compound & symmetry & system & observed & theory & remark & volume [Å³/atom] \\
\hline
InGaAl2Se6 & R3 & +2.4% biaxial strain in the (0001) plane & - & LAK & doubtful: the cell isn't fully relaxed & 23 \\
tetragonal Hf₃SiO₈ & P4̄m2, no. 115 & - & - & MACE-MPA-0 (machine-learned potential) & - & 11 \\
TiNbVN3 & Imm2 & +4.5% biaxial strain in the (100) plane & - & LDA & - & 10 \\
SbSBr & Pnma & +2.4% biaxial strain in the (100) plane & unstrained SbSBr (Pnma): volume = 26.18 Å³/atom (diffraction) & PBE+D3(BJ) & - & 27 \\
tetragonal intermetallic PtAu & P4/mmm, no. 123 & - & - & PBE & - & 17 \\
hexagonal silica (SiO₂) & P6₂22, no. 180 & ε_biax = +2% in the (101̄0) plane & unstrained SiO2 (P6222): volume = 13.23 Å³/atom (diffraction) & MACE-MPA-0 (machine-learned potential) & - & 14 \\
monoclinic HfGe₃Si₂N₈ & Pm, no. 6 & - & - & MACE-MPA-0 (machine-learned potential) & - & 13 \\
Al & I41/amd & - & Al (Fm-3m): volume = 16.41 Å³/atom (diffraction) & PET-OMAD-S (machine-learned potential) & - & 19 \\
hexagonal Ni₂Pd₂GeSi & P6̄, no. 174 & - & - & SevenNet-l3i5 (machine-learned potential) & - & 13 \\
cubic intermetallic ZrTiIr₄ & F4̄3m, no. 216 & at 5 gigapascals & - & PET-OMAD-S (machine-learned potential) & - & 16 \\
monoclinic Bi₄S₃Te₃ & Cm, no. 8 & ε_biax = +1.6% in the (100) plane & - & PET-OMat-S+D3(BJ) (machine-learned potential) & - & 30 \\
LuIn2Bi2As & P-6m2 & - & - & LDA & - & 35 \\
cubic SnSiO₄ & F4̄3m, no. 216 & at 1.5 gigapascals & - & PET-OMat-S (machine-learned potential) & - & 22 \\
orthorhombic lanthanum gallate (LaGaO₃) & Imma, no. 74 & ε_biax = -2.4% in the (010) plane & unstrained LaGaO3 (Pnma): volume = 11.74 Å³/atom (diffraction) & PET-MAD-S 1.6 (machine-learned potential) & - & 11 \\
Hf3TiNb2N6 & P-3m1 & - & - & PBEsol & - & 11 \\
PbPtF6 & R-3m & - & - & PBE & - & 15 \\
zinc-blende cadmium sulfide & F4̄3m, no. 216 & ε_biax = -1% in the (110) plane & unstrained CdS (F-43m): volume = 24.81 Å³/atom (diffraction) & PET-OMAD-S (machine-learned potential) & - & 25 \\
monoclinic InGa₃Al₄N₈ (indium gallium aluminum nitride) & Cm, no. 8 & ε_[001] = +0.5%, uniaxial & - & PBEsol & - & 11 \\
rhombohedral BAlPSb & R3m, no. 160 & at 4 gigapascals & - & PET-OMAD-S (machine-learned potential) & - & 17 \\
monoclinic hafnium titanate (HfTiO₄) & C2/m, no. 12 & ε_biax = +3% in the (001) plane & - & SevenNet-l3i5 (machine-learned potential) & - & 14 \\
tetragonal Ga₇AlP₈ (gallium aluminum phosphide) & P4̄m2, no. 115 & - & - & GFN1-xTB (tight binding) & - & 22 \\
Zn6STe5 & P-4m2 & - & - & Stillinger-Weber (force field) & - & 27 \\
monoclinic Si₇Ge & Cm, no. 8 & - & - & PBEsol & - & 20 \\
cubic calcium disilicide (CaSi₂) & Fm3̄m, no. 225 & - & CaSi2 (P-3m1): volume = 22.25 Å³/atom (diffraction) & revPBE & - & 25 \\
Rb4Fe3ZnF12 & R-3m & - & - & PBE+U & - & 16 \\
B2 TaRu & Pm-3m & - & volume = 16.19 Å³/atom (diffraction) & PBEsol & - & 15 \\
hexagonal cesium magnesium chloride & - & ε_biax = -3.6% in the (0001) plane & - & PBE & - & 28 \\
tetragonal LuSiGeNbO₈ & I4̄m2, no. 119 & - & - & SevenNet-l3i5 (machine-learned potential) & - & 12 \\
L10 FeNi & - & ε_biax = -1% in the (001) plane & unstrained FeNi (P4/mmm): volume = 11.49 Å³/atom (diffraction) & EAM (force field) & - & 11 \\
AsNbO4 & Cmmm & - & - & SevenNet-0 (machine-learned potential) & - & 12 \\
orthorhombic W₃ZrSe₈ (tungsten zirconium selenide) & Pmm2, no. 25 & ε_[001] = -1%, uniaxial & - & PBE+D3(BJ) & - & 21 \\
tetragonal CsLiCoF₄ (cesium lithium cobalt fluoride) & P4/mmm, no. 123 & - & - & rVV10 & not the ground state & 16 \\